{"compound": "SnZnN2", "space_group": "No. 156", "method": "DFT-r2SCAN", "remark": "doubtful: it includes the strain energy of another functional's geometry", "ΔEf [eV/atom]": 0.04}
{"compound": "NbTi4N5", "space_group": "No. 12", "method": "DFT-r2SCAN", "atomic volume [Å³/atom]": 9.8}
{"compound": "CrFeInO4", "space_group": "No. 160", "method": "MS2", "density of electronic states g(E) within roughly 0.2 eV on either side of the Fermi level [states/eV per atom]": 0.649, "spin polarization ratio near the Fermi energy [%]": -60.84, "largest atomic spin magnetic moment [μB]": 3.775}
{"compound": "Co3NiRu", "space_group": "No. 107", "method": "PET-OMat-S (machine-learned potential)", "lowest q = 0 optical phonon frequency ν_opt (minus sign if imaginary) [cm⁻¹]": 142.4}
{"compound": "ordered CsAl0.5Ga0.5S2", "space_group": "No. 5", "system": "+1.2% biaxial strain in the (001) plane", "method": "DFT-PBEsol", "atomic volume [Å³/atom]": 30.7}
{"compound": "TaBiSr2O6", "space_group": "No. 38", "system": "-2% biaxial strain in the (010) plane", "method": "DFT-PBEsol", "a [Å]": 8.010, "unit cell dimension b [Å]": 6.291, "unit cell dimension c [Å]": 6.391, "ρ [g/cc]": 6.817, "average nearest-neighbor distance [Å]": 2.089, "shortest Bi–X distance (X in the first shell) [Å]": 2.233}
{"compound": "TaAuN2", "space_group": "No. 166", "method": "TPSS", "theoretical Eg [eV]": 0.19}
{"compound": "ordered Al0.8Ga0.2N", "space_group": "No. 160", "method": "PET-MAD-S 1.6+D3(BJ) (machine-learned potential)", "bulk modulus B0 [GPa]": 197}
{"compound": "SnZrO4", "space_group": "No. 5", "system": "+1.5% biaxial strain in the (001) plane, other dimensions held", "method": "DFT-r2SCAN", "remark": "doubtful: a control may not isolate what it is meant to, or may not be quite as described", "theoretical Eg [eV]": 3.21}
{"compound": "Zn2MgO3", "space_group": "No. 156", "system": "-0.75% biaxial strain in the (0001) plane", "method": "DFT-r2SCAN", "theoretical Eg [eV]": 1.68, "expt.": "Zn2MgO3 (alloy, P63mc): band gap = 3.99 eV (film, optical transmission)"}
{"compound": "Ag3SI", "space_group": "R3", "method": "DFT-PBE", "ΔEf [eV/atom]": -0.13}
{"compound": "ordered SnS1.5Se0.5", "space_group": "No. 26", "system": "-1.2% uniaxial strain along [010]", "method": "PBE+D3(BJ)", "remark": "doubtful", "average electron effective mass [mₑ]": 0.34}
{"compound": "Co2PAs2Cl", "space_group": "No. 4", "method": "DFT-PBEsol", "ΔEf [eV/atom]": -0.34}
{"compound": "MoSeTe", "system": "sheet, +4.5% biaxial strain in its plane", "method": "RPBE", "strain-induced change in total energy [meV/atom]": 43.71, "avg. in-plane σ2D (tension > 0) [N/m]": 3.981}
{"compound": "GeSi2", "space_group": "C2/m", "system": "-4.5% biaxial strain in the (001) plane, other dimensions held", "method": "SevenNet-0 (machine-learned potential)", "strain-induced change in total energy [meV/atom]": 55.03, "mean in-plane stress (negative in compression) [GPa]": -10.09}
{"compound": "VZrSi", "space_group": "No. 129", "system": "+4.5% shear strain between [001] and [100]", "method": "DFT-PBEsol", "density of electronic states g(E) within roughly 0.2 eV on either side of the Fermi level [states/eV per atom]": 0.503}
{"compound": "Rb4PtPdF12", "space_group": "R-3m", "method": "PBE0@PBE", "theoretical Eg (direct) [eV]": 4.559}
{"compound": "Sn2Ir", "space_group": "No. 225", "system": "at 4 GPa", "method": "optB88-vdW", "density of electronic states g(E) within roughly 0.2 eV on either side of the Fermi level [states/eV per atom]": 0.453, "average electron speed at the Fermi level [10⁵ m/s]": 7.359}
{"compound": "W3V2C2N3", "space_group": "No. 6", "system": "+3% biaxial strain in the (001) plane", "method": "DFT-r2SCAN", "density of electronic states g(E) within roughly 0.2 eV on either side of the Fermi level [states/eV per atom]": 0.212}
{"compound": "CrNb3Ti2N6", "space_group": "No. 156", "method": "PET-OMat-S (machine-learned potential)", "atomic volume [Å³/atom]": 10.2}
{"compound": "Ga2La", "space_group": "No. 191", "method": "DFT-r2SCAN", "density of electronic states g(E) within roughly 0.2 eV on either side of the Fermi level [states/eV per atom]": 0.461, "average electron speed at the Fermi level [10⁵ m/s]": 5.212}
{"compound": "Co4MoTi", "space_group": "No. 187", "method": "DFT-PBE", "density of electronic states g(E) within roughly 0.4 eV on either side of the Fermi level [states/eV per atom]": 1.535, "spin polarization ratio near the Fermi energy [%]": -6.47, "largest atomic spin magnetic moment [μB]": 1.022}
{"compound": "Hf3ZrO8", "space_group": "Amm2", "system": "+1% uniaxial strain along [001]", "method": "DFT-r2SCAN", "strain-induced change in total energy [meV/atom]": 0.875, "uniaxial stress (tension positive) [GPa]": 2.960}
{"compound": "In2SbAsSeTe5", "space_group": "No. 6", "system": "+2% biaxial strain in the (001) plane", "method": "r2SCAN+D3(BJ)", "remark": "doubtful", "density of electronic states g(E) within roughly 0.2 eV on either side of the Fermi level [states/eV per atom]": 0.204}